ScRuGa5 (space group P4/mmm) | WC | formation energy from the elements: -0.49 eV per atom
PbHgSeTe (space group P-6m2) | rVV10 | formation energy from the elements: -0.10 eV per atom
TiNbMo (space group Imma) | r2SCAN+SOC | formation energy from the elements: 0.08 eV per atom
RbKP2F8 (space group C2) | PET-MAD-S 1.6 (machine-learned potential) | formation energy from the elements: -2.66 eV per atom
SnPt3S8 (space group P-3m1) | r2SCAN+D3(BJ) | formation energy from the elements: -0.54 eV per atom
Cd2HgZnS4 (space group P-4m2) | PBEsol | formation energy from the elements: -0.54 eV per atom
Mg2ZrCu (space group P4/mmm) | SevenNet-0 (machine-learned potential) (remark: doubtful: it relaxed to a cell whose proportions differ from the given one's by over 8%) | formation energy from the elements: 0.02 eV per atom
Y2GaC (space group R-3m) | HSE06 | formation energy from the elements: -0.47 eV per atom
Sn2Ge5C (space group R3m) | PBEsol | formation energy from the elements: 0.40 eV per atom
Pt3TeS3Se2 (space group P3m1) | r2SCAN+rVV10+SOC | formation energy from the elements: -0.43 eV per atom
LaPt2PdSi2 (space group P-3m1) | HSE06 (remark: doubtful: it includes the strain energy of another functional's geometry) | formation energy from the elements: -1.11 eV per atom
SrGa2Po4 (space group I422) | PET-MAD-S 1.6 (machine-learned potential) | formation energy from the elements: -0.66 eV per atom
Mg4Cl3FAt4 (space group I-42m) | rVV10 | formation energy from the elements: -1.46 eV per atom
LuClI2 (space group P21/m) | r2SCAN+D3(BJ) | formation energy from the elements: -2.02 eV per atom
TiSi (space group P63/mmc) | RPA@r2SCAN | formation energy from the elements: -0.44 eV per atom; vs observed: TiSi (Pnma): formation enthalpy -143 kJ/mol (mass spectrometry)
Sc2AlN3 (space group Pmmm) | PET-OMAD-S (machine-learned potential) | formation energy from the elements: -1.75 eV per atom
NaIn2I2Cl (space group C2/c) | WC (remark: doubtful: it includes the strain energy of another functional's geometry) | formation energy from the elements: -0.93 eV per atom
Ag3Al2GaSe6 (space group P31m) | rev-vdW-DF2 | formation energy from the elements: -0.46 eV per atom
NbAl3 (space group Pm-3m) | PET-OMAD-S (machine-learned potential) | formation energy from the elements: -0.25 eV per atom; vs observed: NbAl3 (I4/mmm): formation enthalpy -28.4 kcal/mol, or -0.308 eV/atom (298 K)
La2Zn2AsSbO2 (space group P4mm) | LDA | formation energy from the elements: -1.90 eV per atom
Ti6LiZn2Sn3 (space group C2/m) | SG4 | formation energy from the elements: -0.33 eV per atom
YTiO (space group P4/nmm) | r2SCAN | formation energy from the elements: -2.06 eV per atom
SrPtAl2Si (space group I4mm) | r2SCAN | formation energy from the elements: -0.84 eV per atom
Pt2ZrS4Te2 (space group P3m1) | optB88-vdW | formation energy from the elements: -0.75 eV per atom